{"formula": "Y5AgSe8", "sg": "#82", "xc": "N12", "volume [Å3/atom]": 22}
{"formula": "Ba2OTe", "sg": "#129", "case": "-2% equibiaxial strain in (001)", "xc": "GGA-PBEsol", "volume [Å3/atom]": 30, "measured": "unstrained Ba2OTe (P4/nmm): volume 31.49 Å³/atom (200 K, diffraction)"}
{"formula": "lanthanum lutetium oxide (LaLuO3)", "sg": "#62", "case": "-3.6% equibiaxial strain in (100)", "xc": "GGA-PBEsol", "remark": "doubtful", "m_e* [m₀]": 1.77}
{"formula": "SrVF6", "sg": "R-3m", "xc": "GAM", "volume [Å3/atom]": 13}
{"formula": "Sr3Ta2ZrO9", "sg": "#164", "xc": "r²SCAN", "C33 [GPa]": 267.3, "C44 [GPa]": 116.6, "ν (Hill average)": 0.301, "longitudinal wave velocity of the polycrystalline aggregate [km s⁻¹]": 6.531, "v_t (polycrystal) [km s⁻¹]": 3.485, "Debye temperature (elastic) [K]": 487.0}
{"formula": "Rh4CuAl5", "sg": "#123", "case": "(001)-plane biaxial strain: +2.4%, cell clamped out of plane", "xc": "r²SCAN", "mean NN distance [Å]": 2.615, "shortest Rh–neighbor distance in the first coordination shell [Å]": 2.611, "maximum first-shell Rh–neighbour separation r_max [Å]": 2.624}
{"formula": "Ti3InN", "sg": "Pm-3m", "case": "+1% biaxial strain in the (001) plane", "xc": "SOGGA", "strain energy per atom [meV per atom]": 0.374, "mean in-plane stress σ_∥ (positive = tensile) [GPa]": 1.106}
{"formula": "monoclinic carbon tetrabromide", "sg": "#15", "case": "at 2 gigapascals", "xc": "r2SCAN+rVV10", "direction-averaged hole mass m_h (harmonic mean) [m₀]": 4.157}
{"formula": "CsInMo2O8", "sg": "#164", "case": "-1.2% strain applied along the [11-20] axis", "xc": "r²SCAN", "strain energy per atom [meV per atom]": 0.595, "tension-positive uniaxial stress [GPa]": -0.704}
{"formula": "BaNiGe2", "sg": "#63", "xc": "SevenNet-l3i5 (machine-learned potential)", "frequency of the lowest Γ-point optical mode (negative values denote imaginary frequencies) [cm^-1]": 44.76}
{"formula": "ZrCuGe", "sg": "#139", "xc": "SCAN", "remark": "doubtful: it includes the strain energy of another functional's geometry", "formation enthalpy [eV per atom]": -0.7}
{"formula": "LaMn2Si2N", "sg": "#65", "case": "-0.5% strain applied along the [100] axis", "xc": "GGA-PBEsol", "unit-cell edge length a [Å]": 5.555, "unit-cell parameter b [Å]": 5.596, "unit-cell parameter c [Å]": 5.331, "crystallographic density D_x [g/cm³]": 6.392, "mean NN distance [Å]": 2.239, "shortest N–neighbor distance in the first coordination shell [Å]": 1.971}
{"formula": "MgZn2O3", "sg": "#156", "case": "-1.2% strain applied along the [11-20] axis", "xc": "r²SCAN", "volume [Å3/atom]": 12}
{"formula": "B2SbAs", "sg": "P-4m2", "xc": "HSE", "calculated minimum vertical band gap [eV]": 1.168, "polycrystalline shear modulus in the Voigt-Reuss-Hill approximation [GPa]": 111.6, "VRH Young's modulus [GPa]": 258.4, "C11 [GPa]": 286.0, "C12 [GPa]": 23.11, "C13 [GPa]": 66.64}
{"formula": "HfNi3Si4", "sg": "#6", "case": "-1.5% equibiaxial strain in (010)", "xc": "PET-OMat-S (machine-learned potential)", "volume [Å3/atom]": 14}
{"formula": "C4H5BrN2O", "sg": "P-1", "case": "at 4 GPa", "xc": "r2SCAN+D3(BJ)", "volume strain ε_V [%]": -16.96}